First-principles data

formula; space group; case; theory; remark; result; lab value
Heusler NbNi₂Ga; -; -; HSE06; -; lowest optical phonon at the zone centre (negative if imaginary) 137.8 cm⁻¹; -
Zr₂Co₂Ag; Immm, No. 71; -; HSEsol; -; theoretical band gap 0.00 eV; -
B3N2As; I-4m2; -; GGA-PBEsol; -; "lowest optical phonon at the zone centre (negative if imaginary) 254.7 cm⁻¹; mean lattice thermal conductivity at 300 K 114.7 W/(m K); lattice thermal conductivity across the c axis at 300 K 137.4 W/(m K); mean lattice thermal conductivity at 300 K with a single isotope of each element 119.3 W/(m K)"; -
Lu₃FeSb; P4/mmm, No. 123; fixed La₃FeSb cell; r²SCAN; -; density of states within about 0.2 eV of the Fermi level 1.065 states/eV per atom; -
Sn₃S₄Se₂; C2/m, No. 12; -; SG4; doubtful: it includes the strain energy of another functional's geometry; energy of formation -0.40 eV/atom; -
KCuS; Cmcm, No. 63; -; MACE-MPA-0 (machine-learned potential); without LO-TO splitting; top optical phonon 224 cm-1; -
barium fluorogermanate; R3̄m, No. 166; -; vdW-DF2; -; volume 14.7 Å³/atom; volume = 13.63 Å³/atom (diffraction)
Sr₅SSe₄; I4/mmm, No. 139; -; r²SCAN+D4; doubtful: it includes the strain energy of another functional's geometry; energy of formation -2.40 eV/atom; -